{"formula": "delafossite CuAlO2", "sg": "R-3m", "xc": "r2SCAN+U", "highest vibration at Γ, without the longitudinal shift [cm⁻¹]": 768, "share of the strongest infrared line in the strength of all [%]": 63, "strength of the strongest infrared line [km/mol per formula unit]": 1610, "strength per volume of all the infrared lines [km/mol per Å³]": 64.29, "frequency of the strongest infrared line [cm⁻¹]": 505, "measured": "highest zone-centre phonon 767.2 cm⁻¹ (rhombohedral delafossite, Raman spectroscopy)"}
{"formula": "half-Heusler YNiBi", "sg": "F-43m", "xc": "HSE06", "calculated band gap [eV]": 0.31}
{"formula": "Ti2SiN", "sg": "P63/mmc", "xc": "r²SCAN", "shear modulus [GPa]": 122, "Young's modulus [GPa]": 303}
{"formula": "Zr4Mo4GeSiC6", "sg": "P-6m2", "xc": "isotropic Eliashberg theory in r2SCAN", "superconducting temperature by isotropic Eliashberg theory in r2SCAN [K]": 23.2}
{"formula": "BaPd5", "sg": "P6/mmm", "case": "(21-30) surface", "xc": "r²SCAN", "surface energy [J/m2]": 1.28}
{"formula": "SnGe4Si3", "sg": "I-42m", "xc": "HSE06", "calculated band gap [eV]": 1.00}
{"formula": "Rb4Pd2PoSe2S", "sg": "Pmm2", "xc": "HSE06 with spin-orbit coupling", "spin splitting at the conduction edge in HSE06 [meV]": 53, "valley splitting of the valence edge in HSE06 [meV]": 0.000, "excess of the least direct gap over the band gap with spin-orbit coupling in HSE06 [eV]": 0.72}
{"formula": "BaLa2Hf(BO3)4(011) slab", "sg": "P-1", "xc": "r²SCAN", "remark": "may be polar", "surface energy [J/m2]": 0.84}
{"formula": "Ca2Pt3O8", "sg": "R-3m", "case": "temperature: 300", "xc": "Boltzmann equation in PET-MAD, on a structure that the potential relaxed and DFT didn't", "share of the lattice thermal conductivity that is tunnelling between modes at 300 K by the Boltzmann equation in a learned potential [%]": 1.13, "share of the heat-carrying phonons' scattering that is by four-phonon collisions at 300 K by the Boltzmann equation in a learned potential [%]": 3.4, "free path beyond which half of the heat is carried at 300 K by the Boltzmann equation in a learned potential [nm]": 103.7, "lattice thermal conductivity along a at 300 K by the Boltzmann equation in a learned potential [W/(m K)]": 26.53, "lattice thermal conductivity along b at 300 K by the Boltzmann equation in a learned potential [W/(m K)]": 26.53, "lattice thermal conductivity along c at 300 K by the Boltzmann equation in a learned potential [W/(m K)]": 12.95}
{"formula": "La2GeP2O2", "sg": "P-4m2", "xc": "r2SCANh", "remark": "without LO-TO splitting", "highest zone-center phonon frequency [cm-1]": 481}
{"formula": "marcasite RuP2", "xc": "HSE06", "calculated band gap [eV]": 1.06, "measured": "optical gap 1.0 eV (ceramic, 298 K, approximate, sintered, diffuse reflectance)"}
{"formula": "Sc2SnO4 (scandium tin oxide)", "sg": "Pnma", "xc": "HSE06, on the structure from r2SCAN", "electronic permittivity in HSE06": 5.32}
{"formula": "Fe2OsBe2Si3 (iron osmium beryllium silicide)", "sg": "P4/mmm", "xc": "r²SCAN", "formation energy [eV/atom]": -0.26}
{"formula": "Cu2InAlSeS3", "sg": "P1", "case": "(01-1) surface", "xc": "r2SCAN+rVV10", "surface energy [J/m2]": 0.67}
{"formula": "LaMgZnNbN4", "sg": "P31", "xc": "HSE06", "calculated band gap [eV]": 3.10}
{"formula": "LiTl2FeF6 (lithium thallium iron fluoride)", "sg": "Fm-3m", "xc": "HSE06", "calculated band gap [eV]": 3.46}
{"formula": "Ba3ScN3 (barium scandium nitride)", "sg": "C2/m", "xc": "r²SCAN", "calculated band gap [eV]": 1.15}
{"formula": "Pd3Se4 (palladium selenide)", "sg": "C2/m", "xc": "r2SCAN+rVV10", "net magnetic moment [μB/atom]": 0.00}
{"formula": "Zn(OH)2·H2O", "sg": "P1", "xc": "HSE06", "calculated least direct gap [eV]": 5.32}
{"formula": "In3O (indium oxide)", "sg": "R-3m", "xc": "r²SCAN", "net magnetic moment [μB/atom]": 0.00}
{"formula": "ThIrSb (thorium iridium antimonide)", "sg": "P-62m", "xc": "HSE06", "calculated band gap [eV]": 0.00}
{"formula": "Ba5AgV3O12 (barium silver vanadium oxide)", "sg": "P63/m", "case": "temperature: 300", "xc": "Boltzmann equation in r2SCAN+U", "mean width of the phonons, as a share of their frequency, at 300 K by the Boltzmann equation in r2SCAN+U [%]": 11.71}
{"formula": "Sc3TiB8 (scandium titanium boride)", "sg": "Fmmm", "xc": "r²SCAN", "formation energy [eV/atom]": -0.94}
{"formula": "K2GeH2", "sg": "P-1", "xc": "r²SCAN", "density [g/cm³]": 1.68, "energy above competing phases [meV/atom]": 129, "cohesive energy [eV/atom]": 2.18, "states at Fermi level [per eV per atom]": 0.26}